Simulation summary

α-manganese molybdate [C2/m] by HSE06+D3 (remark: D3 may have made this false) → computed band gap 3.59 eV
CaZn2N2 (calcium zinc nitride) [P-3m1], on the r2SCAN structure by r²SCANh → computed band gap 1.79 eV; vs expt.: band gap 1.8 eV (trigonal P-3m1, powder, 300 K, diffuse reflectance)
chromium(III) fluoride [R-3c] by r²SCANh → spin moment of Cr 2.40 μB; vs expt.: ordered moment 3 μB (for Cr, 4.2 K)
cadmium telluromolybdate [P-421m] by LAK → formation energy -1.76 eV/atom
V2GeC MAX phase by DFT (PBEsol) → volume 11.5 Å³/atom
sodium indate [R-3m], on the r2SCAN structure by CAM-B3LYP → computed least direct gap 6.67 eV; vs expt.: band gap 3.9 eV (rhombohedral delafossite, powder, diffuse reflectance spectroscopy)
SiS2-type beryllium bromide by DFT (r2SCAN) → cohesive energy 3.31 eV per atom; vs expt.: cohesive energy 3.13 eV per atom (heats of formation)
hedenbergite (CaFeSi2O6) by r²SCAN+U (remark: in its own antiferromagnetic order) → net magnetic moment 0.00 μB/atom
intermetallic GdPdBi [F-43m] by B3LYP → spin moment of Gd 7.06 μB
CsCl-type cesium auride by HSE06+D3 → lattice constant a 4.169 Å; vs expt.: a = 4.262 Å (CsCl type)
Ni [Fm-3m] by revTPSS → spin moment of Ni 0.70 μB; vs expt.: ordered moment 0.6 μB (for Ni, reduced to saturation at 0 K)
CaTe2O5 [P21/c] by RPBE → formation energy -1.50 eV/atom
thallium(III) oxide [Ia-3] by RPBE → lattice constant a 10.882 Å; vs expt.: a = 10.543 Å (avicennite, diffraction)
yellow-phase cesium lead iodide by HSE06, corrected for spin-orbit coupling → formation energy -1.09 eV/atom; vs expt.: formation enthalpy -538.9 kJ/mol, or -1.117 eV/atom (solution calorimetry in DMSO)
alpha-titanium(III) oxide by r²SCAN+rVV10 → elastic constant C33 323 GPa, elastic constant C44 112 GPa, elastic constant C66 98.5 GPa
CsYZnSe3 (cesium yttrium zinc selenide) [Cmcm] by DFT (r2SCAN) → volume 30.5 Å³/atom; vs expt.: volume 29.82 Å³/atom (153 K, diffraction)